{"compound": "ZrSnS₂Te₂", "system": "2D sheet, biaxial in-plane strain ε = -0.75%", "method": "rev-vdW-DF2", "density of states within about 0.2 eV of the Fermi level [states/eV per atom]": 0.283, "energy relative to the unstrained cell [meV/atom]": 1.070, "mean in-plane stress, positive in tension [N/m]": -0.526}
{"compound": "WZ GaAs", "system": "+2.4% equibiaxial strain in (0001)", "method": "PET-OMat-S+D3(BJ) (machine-learned potential)", "lowest optical phonon at the zone centre (negative if imaginary) [cm⁻¹]": 50.10}
{"compound": "3C-SiC", "space_group": "#216", "system": "under an applied pressure of 12 GPa", "method": "revTPSS", "volume [Å³/atom]": 9.8, "experiment": "SiC (F-43m) at ambient pressure: volume = 10.35 Å³/atom (diffraction)"}
{"compound": "orthorhombic CoPtSi₂", "space_group": "#26", "system": "uniaxially strained by -2.4% along [100]", "method": "PET-OMat-S (machine-learned potential)", "volume [Å³/atom]": 13.4}
{"compound": "hexagonal Hg₃PAs", "space_group": "#187", "method": "PBE+D3", "formation energy [eV/atom]": 0.28}
{"compound": "tetragonal ordered CsI₀.₅Br₀.₅", "space_group": "#123", "method": "SCAN", "volume [Å³/atom]": 44.1}
{"compound": "rhombohedral MoNbN₂", "space_group": "#166", "method": "PET-OMAD-S (machine-learned potential)", "remark": "doubtful: it relaxed to a cell whose proportions differ from the given one's by over 8%", "volume [Å³/atom]": 10.2}
{"compound": "Ga4PAsSb2", "space_group": "P1", "system": "+0.75% uniaxial strain along [100]", "method": "DFT-PBE", "lattice constant a [Å]": 7.297, "lattice constant b [Å]": 8.379, "lattice constant c [Å]": 8.385, "density [g/cm³]": 5.003, "mean distance to the nearest neighbour [Å]": 2.497, "shortest distance from Ga to its first shell of neighbours [Å]": 2.410}
{"compound": "trigonal Al₃InN₃As", "space_group": "#156", "system": "under biaxial strain of +3% in the (0001) plane, other dimensions fixed", "method": "DFT-PBEsol", "mean distance to the nearest neighbour [Å]": 2.028, "shortest distance from In to its first shell of neighbours [Å]": 2.159, "longest distance from In to its first shell of neighbours [Å]": 2.247}
{"compound": "trigonal Sb₃B₅N₈", "space_group": "#156", "method": "r²SCAN+D3(BJ)+SOC", "remark": "doubtful: it includes the strain energy of another functional's geometry", "formation energy [eV/atom]": 0.12}
{"compound": "orthorhombic ordered In₀.₅Al₀.₅P₀.₅As₀.₅", "space_group": "#25", "system": "uniaxially strained by -1% along [100]", "method": "PBEsol+D3(BJ)", "remark": "doubtful", "electron effective mass [m_e]": 0.10}
{"compound": "rhombohedral Tl₂Li₄CS", "space_group": "#166", "method": "AM05", "formation energy [eV/atom]": 0.02}
{"compound": "bcc Fe", "space_group": "Im-3m", "method": "DFT-PBEsol", "magnetic moment [μB/atom]": 2.16, "experiment": "saturation moment per atom = 2.218 μB"}
{"compound": "monoclinic ordered Ba₀.₅Ca₀.₅Mg₂P₂", "space_group": "#10", "method": "DFT-r2SCAN", "shortest distance from Ba to its first shell of neighbours [Å]": 3.182, "longest distance from Ba to its first shell of neighbours [Å]": 3.211}
{"compound": "Heusler MnCo₂Ti", "system": "shear strain of +1.2% between the [110] and [001] directions", "method": "PET-OMat-S (machine-learned potential)", "energy relative to the unstrained cell [meV/atom]": 0.576, "shear stress [GPa]": 1.240}
{"compound": "monoclinic NiRu₃Si₄", "space_group": "#6", "method": "revPBE", "density of states within about 0.2 eV of the Fermi level [states/eV per atom]": 0.471}